DFT results

Calculations on Mg3Au3GaSb [R3m, rhombohedral] with MACE-MPA-0 (machine-learned potential) yield a cell volume per atom of 20.9 Å³ per atom.

With DFT (PBEsol), we obtain for Nb a cell volume per atom of 17.6 Å³ per atom. Measurements on it find a volume of 17.98 Å³/atom (diffraction).

With DFT (PBE), we obtain for InS [Fm-3m, cubic] (at 1 GPa) a cell volume per atom of 22.6 Å³ per atom. In the lab, InS (Pnnm) at ambient pressure shows a volume of 23.29 Å³/atom (diffraction).

With DFT (PBEsol), we obtain for InAl5N6 [P3m1, trigonal] (at 10 GPa) a cell volume per atom of 10.7 Å³ per atom.

Calculations on AuCu5Sn6 [P-3m1, trigonal] with DFT (PBEsol) yield a cell volume per atom of 19.0 Å³ per atom.

With DFT (PBEsol), we obtain for Heusler LiAg2Sn a cell volume per atom of 17.6 Å³ per atom. As measured, LiAg2Sn (Fm-3m) has a volume of 17.90 Å³/atom (293 K, diffraction).

With DFT (PBE), we obtain for Sn2Si4C5Ge [P3m1, trigonal] ((0001) plane strained biaxially by -1.5%) a cell volume per atom of 13.8 Å³ per atom.

With SevenNet-l3i5 (machine-learned potential), we obtain for Sc2Fe17C3 [R-3m, rhombohedral] a cell volume per atom of 11.7 Å³ per atom.